DFT results

According to DFT (r2SCAN), ordered BeZn1.5Cd0.5SeTe2 in C2 (-2% strain applied along the [100] axis) has a calculated energy gap of 1.8 eV.
According to r²SCAN+D3(BJ)-ATM, Ti2CGe MAX phase has a DOS near EF (about ±0.2 eV) of 0.380 states/eV per atom.
According to CHGNet 0.3.0 (machine-learned potential), ordered In0.5Ga0.5P0.5Sb0.5 in Pmm2 (remark: doubtful: it relaxed to a cell whose proportions differ from the given one's by over 8%) has a cell volume per atom of 27 A^3/atom.
At the AM05 level, Ga2Al2N3P in P3m1 (+0.8% uniaxial strain along [1-100]) shows a DOS near EF (about ±0.2 eV) of 0.076 states/eV per atom.
At the DFT (r2SCAN) level, BaCaSn3O8 in Cm shows a lowest zone-centre optic mode frequency (negative when imaginary) of 102.7 cm-1, an average high-frequency dielectric constant of 3.520 and a directionally averaged long-wavelength refractive index of 1.876.
According to B3LYP, AgInGa4Te3SSe4 in Cm (remark: doubtful: it includes the strain energy of another functional's geometry) has an enthalpy of mixing ΔH_mix from the P-42m end members AgInGa4S4Se4 and AgInGa4Te4Se4 of 3.032 meV/atom.
At the PBEsol+D3 level, ordered Cs0.5Rb0.5SrBi in P4mm shows a harmonic mean of the directional hole effective masses of 0.734 m0.
At the SevenNet-0 (machine-learned potential) level, InB3N4 in P-43m shows a ΔHf of -0.2 eV/atom.
According to GAM, Pb3SnSeTe3 in P4/mmm ((001) biaxial strain, ε = +3%) (remark: without LO-TO splitting) has a highest-frequency Γ mode without LO–TO splitting of 109 cm-1.
At the DFT (r2SCAN) level, Rb2HgGeSe4 in I-42m shows a cell volume per atom of 30 A^3/atom.
At the DFT-PBEsol level, SrGaB2O6 in R-3 shows a lowest zone-centre optic mode frequency (negative when imaginary) of 122.5 cm-1.
According to DFT (LDA), AlBP2 in R3m (+1% uniaxial strain along [0001]) has an energy relative to the unstrained structure of 1.225 meV/atom and a uniaxial stress σ (positive in tension) of 2.613 GPa.
At the hybrid DFT (HSE06) level, CaPdCu2 in R3m (remark: without LO-TO splitting) shows a highest-frequency Γ mode without LO–TO splitting of 220 cm-1.
According to DFT (r2SCAN), ordered Cd0.6Hg0.4S0.8Se0.2 in R3m has a harmonic mean of the directional hole effective masses of 0.183 m0.
According to PBE0, NaO in P6_3/mmc has a calculated lowest direct bandgap of 4.625 eV.
At the SCAN level, Re3MoSe2Te6 in P3m1 shows a calculated energy gap of 0.0 eV.
According to DFT-PBEsol, In2Ga3AlSb6 in Pmm2 has a K0 of 48 GPa.
According to GFN1-xTB (tight binding), ZrMoS4 in Pm (+3% (001) biaxial strain, out-of-plane dimension fixed) (remark: doubtful: it relaxed to a cell whose proportions differ from the given one's by over 8%) has an energy relative to the unstrained structure of 18.43 meV/atom and an average in-plane stress (σxx + σyy)/2 (tensile > 0) of 4.762 GPa.
According to DFT (r2SCAN), Hf2Sn3S10 in P-3m1 (strained +3.6% in shear between [11-20] and [0001]) has a calculated energy gap of 1.4 eV.
According to MACE-MPA-0 (machine-learned potential), PtCo2Cu3 in P-6m2 has a cell volume per atom of 12 A^3/atom.
According to DFT (r2SCAN), Zn5GaSn in P4/mmm has a DOS near EF (about ±0.2 eV) of 0.319 states/eV per atom.
According to DFT-PBEsol, Ru2Si in Fm-3m has a ΔHf of -0.1 eV/atom.
At the LAK level, L12 TaCo3 in Pm-3m shows a cell volume per atom of 12 A^3/atom. Experiment gives it a volume of 12.36 Å³/atom (diffraction).
According to rMS-RPBEl, MgZr2Sn in P4/mmm has a DOS near EF (about ±0.2 eV) of 0.817 states/eV per atom and an average Fermi velocity of 4.051 10⁵ m/s.